DFT results

* SrNi2Si2 [I4/mmm], (101) surface, 7.5 Å film: GGA-PBEsol density of electronic states g(E) within roughly 0.2 eV on either side of the Fermi level 0.571 states/eV per atom
* AgTa₃ [Pm-3n, No. 223]: GGA-PBEsol V/N 17 Å3/atom
* Bi₂SrO₄ [R-3m, No. 166], Pb_Bi center, 1 in 8: rVV10 energy of substitution 1.1 eV
* Sn₄Hf₅ [P6₃/mcm, No. 193], Ga_Sn center (8-fold site), 1 in 16: r²SCAN+rVV10 density of electronic states g(E) within roughly 0.4 eV on either side of the Fermi level 0.491 states/eV per atom
* Eu₂O₂S [P-3m1, No. 164]: GGA-PBEsol lattice constant a 3.840 Å, lattice parameter c 6.638 Å, mass density 7.210 g/cm^3, average nearest-neighbor distance 2.413 Å, minimum nearest-neighbour distance 2.293 Å [experiment: a = 3.872 Å (powder XRD), density = 7.04 g/cm³ (hexagonal)]
* Co₃Si [P6₃/mmc, No. 194], Ga_Si center, 1 in 6: HSE06 hybrid DFT (remark: doubtful: it includes the strain energy of another functional's geometry) energy of substitution -9.2 eV
* BiLi₉Sb₂ [Immm, No. 71], (001) facet, 6.9 Å film: GW (G0W0@r²SCAN) calculated Eg^dir 1.504 eV
* Nb₅B₂P [I4/mcm, No. 140]: GGA-PBEsol C33 431.6 GPa, C44 180.8 GPa, ν_VRH 0.221
* ordered In₀.₅Ga₀.₁₂₅Al₀.₃₇₅N [Cm, No. 8], neutral V_In center (site 4 of 4), 32-atom cell, from the pure elements: SevenNet-l3i5+D3(BJ) (machine-learned potential) energy of formation 6.0 eV
* W₂Ta₂O₁₁ [R-3m, No. 166]: rVV10 isotropic shear modulus μ (Hill approximation) 25.56 GPa, Hill Young's modulus EH 66.34 GPa, C11 151.8 GPa, C12 76.92 GPa, C13 32.11 GPa
* In₇As₅Sb₂ [Cm, No. 8], S_As center (site 1 of 5), 1 in 15: r2SCAN meta-GGA (remark: doubtful) energy of substitution -0.1 eV
* In4GaAsSb4 [I-4m2]: GGA-PBEsol C44 29.29 GPa, ν_VRH 0.290, Vickers hardness HV from an empirical formula 3.421 GPa, polycrystalline P-wave velocity 3.683 km s⁻¹, transverse acoustic velocity vT in polycrystalline form 2.003 km s⁻¹, θD^el 209.4 K
* KCrC₄H₄O₁₀ [C2/m, No. 12], neutral V_O center (site 2 of 3), 40-atom cell, from the pure elements: r2SCAN meta-GGA energy of formation 4.5 eV
* HgPb₃Sn₂Se₆ [C2/m, No. 12]: HSE06 hybrid DFT (remark: doubtful: it includes the strain energy of another functional's geometry) formation energy from the elements -0.4 eV atom⁻¹
* Hf2CrN3 [Immm], neutral B interstitial, 30-atom cell: SOGGA11 density of electronic states g(E) within roughly 0.4 eV on either side of the Fermi level 0.344 states/eV per atom, spin polarization around the Fermi energy -15.07 %, net spin magnetic moment per cell 7.392 Bohr magnetons, maximum atom-resolved spin moment 2.129 Bohr magnetons
* Ag₂Te₂S [P-1, No. 2], Se_Te center (next to 3 Ag and 1 Te), 1 in 12: r2SCAN meta-GGA density of electronic states g(E) within roughly 0.4 eV on either side of the Fermi level 0.384 states/eV per atom